Computed values

Compound & Symmetry & Case & Theory & Remark & Result & experimental value \\
\hline
Y4GaScN6 & C2/m & - & DFT (PBEsol) & doubtful: the cell and its end members may not have kept one structure & energy of mixing from Y5ScN6 and Ga5ScN6 in the C2/m structure 81.23 meV/atom & - \\
Ta3Au2 & I4/mmm & - & r2SCAN meta-GGA & - & density of states within about 0.4 eV of the Fermi level 0.558 states/eV per atom; shear modulus (Hill average) 73.35 GPa; Young's modulus (Hill average) 197.2 GPa; Poisson's ratio (Hill average) 0.344; longitudinal speed of sound in a polycrystal 4.171 km/s; transverse speed of sound in a polycrystal 2.034 km/s & - \\
PtTa2S6 & C2/m & Br substituting for S (site 2 of 3), 1 in 18 & r2SCAN+D3(BJ) & - & lattice constant a 12.02 Å; lattice constant b 3.292 Å; lattice constant c 10.06 Å; mean distance from the doped site to its 3 nearest neighbours 2.644 Å; change in volume per atom 1.886 % & - \\
CaMgP2Se6 & R3 & two-dimensional (2D) nanosheet, N = 3 layers & HSE06+D3 & - & calculated smallest direct gap 3.160 eV & - \\
Nb2WMo2S10 & Cm & two-dimensional (2D) nanosheet, N = 2 layers & vdW-DF2 & - & calculated band gap 0.00 eV & - \\
VWGeSi3 & P4mm & As replacing Ge (As(Ge)), on 1 of 4 sublattice sites & r2SCAN meta-GGA & - & density of states within about 0.4 eV of the Fermi level 0.285 states/eV per atom & - \\
Al2BP3 & - & (100)-cut slab, thickness t ≈ 7 Å (ordered-cell indices), N substitution at the outermost P sites & TASK & - & electron affinity 3.55 eV & - \\
RuNi3Cu2 & P3m1 & (11-20) surface, 7.6 Å film & HSE06 hybrid DFT & - & density of states within about 0.2 eV of the Fermi level 0.339 states/eV per atom; spin polarisation near the Fermi level -3.76 %; largest spin moment on one atom 1.054 μB & - \\
Nb2Mn3Ge & P63/mmc & - & HSE06 hybrid DFT & - & magnetic moment 1.47 μB/atom & - \\
NiCu2Zn3 & P-3m1 & - & BEEF-vdW & doubtful: it includes the strain energy of another functional's geometry & formation energy -0.11 eV/atom & - \\
Ta4Ir & I4/m & (100) surface, 10.7 Å film & vdW-DF2 & - & density of states within about 0.2 eV of the Fermi level 0.952 states/eV per atom & - \\
two-layer pseudowollastonite (CaSiO3) & C2/c & Cu substituting for Ca (site 2 of 2), 1 in 6 & r2SCAN meta-GGA & - & lattice constant a 11.85 Å; lattice constant b 6.819 Å; lattice constant c 10.48 Å; change in volume per atom -0.598 % & - \\
Sn5Te6 & C2/m & - & MACE-MPA-0 (machine-learned potential) & - & formation energy -0.28 eV/atom & - \\
Pt3Sn2 & Cmcm & - & rMS-RPBEl & - & density of states within about 0.4 eV of the Fermi level 0.390 states/eV per atom & - \\
PbSnSe2(100) & P4/nmm & film 8.7 angstroms in thickness & MS0 & - & electron affinity 3.63 eV & - \\
Cu3Au-type MnNi3 & - & Mo replacing Ni (Mo(Ni)), x_Mo = 8.33% & r2SCAN meta-GGA & doubtful & net spin moment of the cell 19.06 μB; largest spin moment on one atom 3.500 μB & - \\
SnMoSe4 & - & Br replacing Se (Br(Se)) (next to 2 Mo and 1 Sn) in a sheet, on 1 of 24 sublattice sites & r2SCAN meta-GGA & - & substitution energy -0.65 eV & - \\
MnNi5(10-10) & P-62m & film 11.1 angstroms in thickness & HSE06 hybrid DFT & - & density of states within about 0.2 eV of the Fermi level 0.230 states/eV per atom; spin polarisation near the Fermi level -20.48 %; largest spin moment on one atom 3.987 μB & - \\
NbVO5(100) & P4/nmm & film 16.9 angstroms in thickness & HSEsol & - & electron affinity 5.47 eV & - \\
SrMg2PtGa(100) & I4mm & film 6.6 angstroms in thickness & r2SCAN+SOC & doubtful & density of states within about 0.2 eV of the Fermi level 0.520 states/eV per atom & - \\
UAsS & P4/nmm & - & HISS & - & magnetic moment 0.91 μB/atom & saturation moment per atom = 0.39 μB (4.2 K, spontaneous moment from easy-axis magnetisation) \\
Ta2Mo & P-3m1 & neutral C interstitial (C(i)), 36-atom host supercell & r2SCAN+SOC & - & density of states within about 0.4 eV of the Fermi level 0.839 states/eV per atom & - \\
Ba4Ti3O10 & Fmm2 & Hf replacing Ti (Hf(Ti)) (site 1 of 2), on 1 of 6 sublattice sites & HSE06 hybrid DFT & - & calculated widest gap near the Fermi level 4.037 eV; calculated gap between filled and empty levels 4.037 eV & - \\
LaPtGe2 & Cmcm & - & mBEEF & - & volume 20.6 Å³/atom & - \\
RbTaSBr4 & C2 & neutral O interstitial (O(i)), 28-atom host supercell & r2SCAN50 & - & calculated widest gap near the Fermi level 4.859 eV; calculated gap between filled and empty levels 4.859 eV & - \\
CdAl4SbP3Se & Pm & - & HSE06 hybrid DFT & - & density 3.641 g/cm³; mean distance to the nearest neighbour 2.419 Å; lattice constant a 6.978 Å; lattice constant b 4.025 Å; lattice constant c 16.85 Å; β of the conventional cell 97.87 ° & - \\
MgHg4STe4 & Imm2 & neutral S-on-Te antisite (S(Te)) (site 1 of 4), relative to the pure elements, supercell of 50 atoms & r2SCAN meta-GGA & - & formation energy 0.07 eV & - \\
Rh5GaS8 & F222 & N replacing S (N(S)) (next to 1 Ga and 3 Rh), on 1 of 16 sublattice sites & DFT (PBEsol) & - & substitution energy 2.25 eV & - \\
Mn2FeGaC & P2/m & - & HSEsol & - & density of states within about 0.4 eV of the Fermi level 0.248 states/eV per atom; spin polarisation near the Fermi level -4.19 %; largest spin moment on one atom 3.383 μB & - \\
Cs2GeSeTe(010) & P21/m & film 4.4 angstroms in thickness & r2SCAN meta-GGA & doubtful: it includes the strain energy of another functional's geometry & surface energy 0.12 J/m2 & - \\
Ag9Cu(101) & P4/m & film 10.1 angstroms in thickness & DFT-LDA & doubtful: it includes the strain energy of another functional's geometry & surface energy 1.63 J/m2 & - \\
BaCa2Mg & C2/m & Y replacing Ba (Y(Ba)), on 1 of 8 sublattice sites & HSEsol & - & density of states within about 0.4 eV of the Fermi level 0.888 states/eV per atom & - \\